Calculated properties

Crystal & Space group & Case & Functional & Remark & Result & measured \\
\hline
tin diselenide & - & freestanding sheet & HSE & - & electron affinity 5.0 eV & - \\
LiHgP & F$\bar{4}$3m & - & PET-MAD-S 1.6+D3(BJ) (machine-learned potential) & without LO-TO splitting & highest zone-center phonon frequency 267 cm-1 & - \\
W$_3$MoSe$_6$Te$_2$ & P3m1 & +0.75% (0001) biaxial strain & DFT-LDA & - & hole mass (harmonic mean over directions) 0.790 m_e & - \\
ZrSnSSe$_3$ & P3m1 & +2.4% (0001) biaxial strain & DFT-LDA & - & energy relative to the unstrained cell 11.09 meV/atom; mean in-plane stress, positive in tension 3.175 GPa & - \\
WC-type MoN & P-6m2 & - & DFT-LDA & - & volume 10 Å³/atom & MoN (P63mc): volume = 10.01 Å³/atom (diffraction) \\
NbN & Fm-3m & - & LDA (VWN) & - & density of states within about 0.2 eV of the Fermi level 0.478 states/eV per atom & - \\
CdB$_4$Sn & Pmmm & - & r²SCAN+rVV10 & - & density of states within about 0.2 eV of the Fermi level 0.256 states/eV per atom & - \\
NaCrP2S7 & C2 & +1.2% biaxial strain in the (001) plane & PET-OMat-S (machine-learned potential) & - & volume 26 Å³/atom & - \\
PdNi & P$\bar{3}$m1 & - & SevenNet-l3i5 (machine-learned potential) & - & lowest optical phonon at the zone centre (negative if imaginary) 38.95 cm⁻¹ & - \\
2H-SiGe & - & - & GGA-PBEsol & - & energy relative to the Cc structure 16.71 meV/atom & - \\
Al$_4$PSbAs$_2$ & I$\bar{4}$ & +1.6% (110) biaxial strain & MACE-MPA-0 (machine-learned potential) & - & volume 24 Å³/atom & - \\
InScAsI & P-6m2 & - & GGA-PBE & - & density of states within about 0.2 eV of the Fermi level 0.368 states/eV per atom & - \\
MgB$_2$H$_8$ & P$\bar{3}$m1 & - & PBE+D3(BJ) & - & lowest optical phonon at the zone centre (negative if imaginary) -324.0 cm⁻¹; mean electronic relative permittivity 2.702; long-wavelength refractive index (mean over directions) 1.644; birefringence (extraordinary less ordinary index) -0.043 & - \\
CuPt-ordered InAlP2 & R3m & - & SCAN & - & volume 23 Å³/atom & - \\
Pb2ZrTiO6 & P4/mmm & - & GGA-PBEsol & - & formation energy -2.4 eV/atom & - \\
cadmium metastannate & C2/m & - & MACE-MPA-0 (machine-learned potential) & - & lowest optical phonon at the zone centre (negative if imaginary) -76.61 cm⁻¹ & - \\